compound; symmetry; system; experiment; theory; remark; average volume per atom [Å³ per atom]
tetragonal Ge2C; I-4m2; -; -; LDA; -; 14.9
ScAuGe; F-43m; +1.6% uniaxial strain along [111]; unstrained ScAuGe (P63mc): volume 18.34 Å³/atom (diffraction); PBEsol; -; 19.9
tetragonal Ag2CdSnTe4; I-42m; -; -; r2SCAN; -; 34.0
trigonal SnGe7C4; P3m1; -; -; PET-MAD-S 1.6 (machine-learned potential); -; 15.9
η-AuSn4; Ccce; [100] axis strained uniaxially by +1.6%; unstrained AuSn4 (Aea2): volume 24.84 Å³/atom (diffraction); r2SCAN; -; 25.6
SrAgTeCl; P4/nmm; -; -; PET-OMAD-S (machine-learned potential); -; 25.6
Ti3C2Sn MAX phase; P63/mmc; -; -; r2SCAN; -; 13.3
tetragonal MgCdZn2; I4/mmm; -; -; BEEF-vdW; -; 19.2
orthorhombic NaH2I; Pmmn; -; -; PBEsol; doubtful: two programs disagree under PBEsol; 25.1
tetragonal NiAu; P4/nmm; under 6 GPa pressure; -; PBEsol; -; 13.3
orthorhombic Ga5As3Sb2; Imm2; -; -; BEEF-vdW; -; 26.6
CsRbH4N2; Pm; -1.5% biaxial strain in the (001) plane; -; r2SCAN; -; 16.3
cubic indium nitride; F-43m; [110] axis strained uniaxially by +1%; unstrained InN (P63mc): volume 15.39 Å³/atom (diffraction); r2SCAN; -; 15.7
InPS3; Cmc21; -; -; MACE-MPA-0+D3(BJ) (machine-learned potential); -; 21.1
NaInS2; P-3m1; -; NaInS2 (R-3m): volume 20.76 Å³/atom (diffraction); LDA; -; 20.1
tetragonal Hf3Te2; I4/mmm; -; -; LDA; -; 23.2
rhombohedral GeSc2SeTe3; R3m; -; -; rVV10; -; 29.2
V2CGa; R-3m; -; -; r2SCAN+SOC; -; 11.9
Zr3PtS4Se2Te2; P1; -; -; PET-OMat-S+D3(BJ) (machine-learned potential); -; 23.3
VSTe; R-3m; -; -; r2SCAN+D3(BJ); -; 22.0
monoclinic Ga2Al3As5; Cm; -; -; vdW-DF3-opt1; -; 23.0
zinc-blende SiGe; F-43m; +2.4% biaxial strain in the (110) plane; -; TPSSh; -; 21.8
rhombohedral Li2TaNbSe6; R3; -; -; HSE06; -; 22.1
monoclinic Sc4Ga5Si3; Cm; -; -; HISS; -; 17.6
monoclinic HfTeS4; C2/m; -; -; r2SCAN+D3(BJ); -; 23.6
BaLaCuO4; I4mm; +3% biaxial strain in the (001) plane; -; PBEsol; -; 14.1
tetragonal FePd2Cu; P4/mmm; [001] axis strained uniaxially by +0.75%; -; EAM (force field); -; 13.4
orthorhombic GaAlPSb; Pmm2; biaxial ε_∥ = +3%, (010) plane; -; r2SCAN; -; 25.6
In3SbTe2; Immm; at 1.5 GPa; -; PET-OMat-S (machine-learned potential); -; 29.4
cubic RbTcF6; Fm-3m; biaxial ε_∥ = +3%, (110) plane; -; BEEF-vdW; -; 27.4
diyttrium carbide electride; -; -; volume 22.71 Å³/atom (diffraction); LDA; -; 21.5
orthorhombic CdHgSeTe; Pmm2; -; -; PET-OMAD-S (machine-learned potential); -; 31.4